1. AlBN2 in P-6m2, at 1 GPa: r2SCAN+D3(BJ) V/N 12 Å3/atom
2. hexagonal TlScS₂ in P6₃/mmc, hexagonal, +2% (10-10) biaxial strain: DFT-LDA V/N 22 Å3/atom
3. orthorhombic In₂BSb₃ in Imm2, orthorhombic, ε_[001] = -1.2%, uniaxial: DFT (PBEsol) V/N 28 Å3/atom
4. rhombohedral Fe₂BiTiO₆ in R3, rhombohedral, -3% (11-20) biaxial strain: CHGNet 0.3.0 (machine-learned potential) V/N 12 Å3/atom
5. tetragonal Fe₂BaAs₂ in I4/mmm, tetragonal: SCAN (remark: doubtful) V/N 19 Å3/atom; vs lab value: volume 20.43 Å³/atom (293 K, diffraction)
6. Ti2MoAl5 in Pmm2: DFT (PBEsol) V/N 15 Å3/atom
7. hexagonal Sr₂H₃NO₆ in P-62m, hexagonal: DFT (PBEsol) V/N 11 Å3/atom; vs lab value: volume 11.20 Å³/atom (293 K, diffraction)
8. monoclinic ordered Ta₀.₅Nb₀.₅N in C2/m, monoclinic: r2SCAN meta-GGA V/N 11 Å3/atom
9. orthorhombic ordered AlTe₀.₅S₀.₅ in Fmmm, orthorhombic, 3 GPa: DFT (PBEsol) V/N 22 Å3/atom
10. SiGe5N8 in Pm, +3% biaxial strain in the (001) plane: DFT (PBEsol) V/N 12 Å3/atom
11. RuSi2 in Fm-3m: r2SCAN meta-GGA V/N 15 Å3/atom
12. orthorhombic ordered Si₀.₅Ge₀.₅ in Imm2, orthorhombic: rSCAN V/N 21 Å3/atom
13. orthorhombic ordered Cd₀.₇₅Zn₀.₂₅Te in Cmmm, orthorhombic: AM05 V/N 26 Å3/atom
14. cubic Co₇Hf₄Ge₆ in Im-3m, cubic, -2.4% (110) biaxial strain: DFT (PBEsol) V/N 13 Å3/atom
15. 3R-InCuO₂, ε_[0001] = -1%, uniaxial: DFT (PBE) V/N 14 Å3/atom; vs lab value: unstrained InCuO2 (R-3m): volume 13.60 Å³/atom (diffraction)
16. orthorhombic Ga₃PAs₂ in Imm2, orthorhombic: DFT (PBEsol) V/N 22 Å3/atom
17. orthorhombic CsGeI₂Br in Pmmm, orthorhombic, -1% (001) biaxial strain: r2SCAN meta-GGA V/N 39 Å3/atom
18. tetragonal Ti₂ZrBa₃O₉ in P4/mmm, tetragonal: DFT (PBEsol) V/N 13 Å3/atom
19. orthorhombic W₂V₂CN₃ in Pmm2, orthorhombic, +2% (001) biaxial strain: MACE-MPA-0 (machine-learned potential) V/N 10 Å3/atom
20. orthorhombic ordered Ta₀.₇₅Nb₀.₂₅C in Cmmm, orthorhombic, +3% (001) biaxial strain: MACE-MPA-0 (machine-learned potential) V/N 12 Å3/atom
21. orthorhombic FeNi₃ in Pmmn, orthorhombic, +2% (001) biaxial strain: EAM (force field) V/N 11 Å3/atom; vs lab value: unstrained FeNi3 (Pm-3m): volume 11.14 Å³/atom (diffraction)
22. 2H-GaS, -1.5% (0001) biaxial strain: PBE+D3(BJ) V/N 21 Å3/atom; vs lab value: unstrained GaS (P63/mmc): volume 21.57 Å³/atom (diffraction)
23. Sr3MnGe5O14 in P321: PBE+U V/N 14 Å3/atom
24. tetragonal Sb in P4/mmm, tetragonal: r2SCAN meta-GGA V/N 29 Å3/atom; vs lab value: Sb (R-3m): volume 30.20 Å³/atom (diffraction)
25. orthorhombic ordered Pd₂Ge₀.₇₅Si₀.₂₅ in Pmm2, orthorhombic: DFT (PBEsol) V/N 14 Å3/atom
26. monoclinic V₂WHfSi₄ in Pm, monoclinic: PET-OMat-S (machine-learned potential) V/N 15 Å3/atom
27. trigonal Ga₂InScO₆ in P-3m1, trigonal: PET-MAD-S 1.6 (machine-learned potential) V/N 11 Å3/atom
28. stannite SnCdCu₂S₄, +1.2% (001) biaxial strain: PBE+D3 V/N 22 Å3/atom
29. HfTi6C2N5 in R3m, -2.4% biaxial strain in the (0001) plane: MACE-MPA-0 (machine-learned potential) V/N 10 Å3/atom
30. ZrSSe in P3m1: PBE+D3(BJ) V/N 23 Å3/atom
31. Na2Bi2S3Se in Imm2, -1.2% uniaxial strain along [010]: DFT (PBE) V/N 25 Å3/atom
32. orthorhombic VNbTi₂Si₄ in Pmmm, orthorhombic: PET-MAD-S 1.6 (machine-learned potential) V/N 14 Å3/atom